Computed values

TaNb2C3 (P-3m1) by PBEsol → mass density 10.14 g/cm3, mean NN distance 2.217 Å, a-axis lattice constant 3.144 Å, lattice constant c 7.705 Å, mean bond length between the C site and its 6 nearest neighbours 2.223 Å
pyrochlore Lu2Zr2O7 (Fd-3m) by PBEsol → bulk modulus K 179 GPa
SnPbI4 (P2/m) by rev-vdW-DF2 → mean atomic volume 42 A^3/atom
HoCr2BP (Cmcm) by PBE → a-axis lattice constant 3.754 Å, cell length b 10.45 Å, lattice constant c 7.101 Å
In4GaAsSb4 (R3m) by PET-OMAD-S (machine-learned potential) → mean atomic volume 32 A^3/atom
Ta3Mg (Pm-3n) by PET-OMAD-S (machine-learned potential) (remark: doubtful: the cell is unstable against strain in DFT) → bulk modulus K 150 GPa
L11 NiCu by EAM (force field) → mean atomic volume 11 A^3/atom
ordered In0.5Ga0.5S, 2D form, on the lattice of InGaSe2 by PBE+SOC → CBM effective mass 0.21 m0
InI (Cmcm) by SCAN → mean atomic volume 38 A^3/atom [experiment: volume = 37.20 Å³/atom (diffraction)]
AgCuAl2 (P-6m2), -1.5% biaxial strain in the (0001) plane by EAM (force field) (remark: doubtful: it relaxed to a cell whose proportions differ from the given one's by over 8%) → mean atomic volume 15 A^3/atom
Au3Ga3Bi2 (Pmm2), on the lattice of Au3Ga3Sb2 by PBE → D(E) averaged from about 0.2 eV below to about 0.2 eV above E_F 0.400 states/eV per atom
Sc6AlN7 (R-3m) by r²SCAN → calculated direct band gap 1.491 eV
Sn2SSe (P4/mmm) by PBEsol → Hill shear modulus 31.73 GPa, VRH-averaged elastic modulus E 80.49 GPa, C11 98.17 GPa, C12 62.93 GPa, C13 12.76 GPa, C33 148.3 GPa
CsCl-type TiPd by r²SCAN → D(E) averaged from about 0.2 eV below to about 0.2 eV above E_F 1.458 states/eV per atom, Fermi velocity averaged over the Fermi surface 3.690 10⁵ m/s
Sr2CoSbO6 (C2/m) by PBE+U → a-axis lattice constant 9.615 Å, cell length b 5.720 Å, lattice constant c 5.763 Å, lattice parameter β (conventional cell) 126.2 deg
KMgSb (P4/nmm) by PW91 → Hill shear modulus 14.80 GPa, VRH-averaged elastic modulus E 36.53 GPa, C11 54.08 GPa, C12 8.12 GPa, C13 12.56 GPa